First-principles data

Within r2SCAN meta-GGA, ZrMn6AlSn5 intermetallic (P-6m2) is found to have a V/N of 18.2 Å3/atom.

Within r2SCAN meta-GGA, FeNi2 intermetallic (Cmcm) is found to have a V/N of 11.0 Å3/atom.

Within r2SCAN meta-GGA, potassium chromium sulfide (KCr22S36) (P-1) is found to have a V/N of 19.9 Å3/atom.

Within r2SCAN+rVV10, MgGa2Se4 (magnesium gallium selenide) (C2/m) is found to have a V/N of 25.1 Å3/atom.

RbGaSe2 (C2/c) was studied in r2SCAN+rVV10, where its V/N equals 29.5 Å3/atom.

Within r2SCAN meta-GGA, ordered In0.5Ga0.5S (I4/mcm) is found to have a V/N of 23.0 Å3/atom.

zirconium zinc antimonide (Zr5ZnSb2) (I4/mcm) was studied in r2SCAN+rVV10, where its V/N equals 21.2 Å3/atom.

Within r2SCAN meta-GGA, Sc5SbSe5 (C2/m) is found to have a V/N of 23.0 Å3/atom.

MgCd2BeS4 (C2221) was studied in HSE06 hybrid DFT, where its V/N equals 22.4 Å3/atom.

Within r2SCAN+rVV10, Bi3SbS6 (Pc) is found to have a V/N of 25.0 Å3/atom.

Within r2SCAN meta-GGA, ordered Hf0.5Zr0.5Ni (Amm2) is found to have a V/N of 16.3 Å3/atom.

L1₁-ordered PtCu was studied in r2SCAN meta-GGA, where its V/N equals 13.6 Å3/atom.

Within r2SCAN0, Cs15AgCa16I16Br32 (Cm) is found to have a V/N of 39.4 Å3/atom.

PtTlSb (F-43m) was studied in r2SCAN+rVV10, where its V/N equals 23.5 Å3/atom.

Ca4Al6O12(O2) (R3m) was studied in HSE06 hybrid DFT, where its V/N equals 14.6 Å3/atom.

Within r2SCAN meta-GGA, TaRe24Al4 intermetallic (I-43m) (without spin polarization) is found to have a V/N of 15.1 Å3/atom.

Within r2SCAN meta-GGA, YPdIn2 intermetallic (Cmcm) is found to have a V/N of 22.0 Å3/atom.

manganese aluminum tin antimonide (Mn4AlSn2Sb2) (P2/m) was studied in r2SCAN meta-GGA, where its V/N equals 20.5 Å3/atom.

RhTa7Nb7TcO40 (Cm) was studied in r2SCANh, where its V/N equals 17.7 Å3/atom.

Sc7SnN7 (P4/mmm) was studied in GGA-PBEsol, where its V/N equals 12.2 Å3/atom.

Eu2B2O5 (P2_1/c) was studied in r2SCAN meta-GGA, where its V/N equals 13.5 Å3/atom.

CaMoS4 (C2/m) was studied in vdW-DF3-opt2, where its V/N equals 26.1 Å3/atom.

Within r2SCAN meta-GGA, Li3GaN2 (Ia-3) is found to have a V/N of 9.1 Å3/atom. Experimentally, it has a volume of 9.20 Å³/atom (diffraction).

Within HSE06 hybrid DFT, Be3Al2Si3As8 (P-4) is found to have a V/N of 19.9 Å3/atom.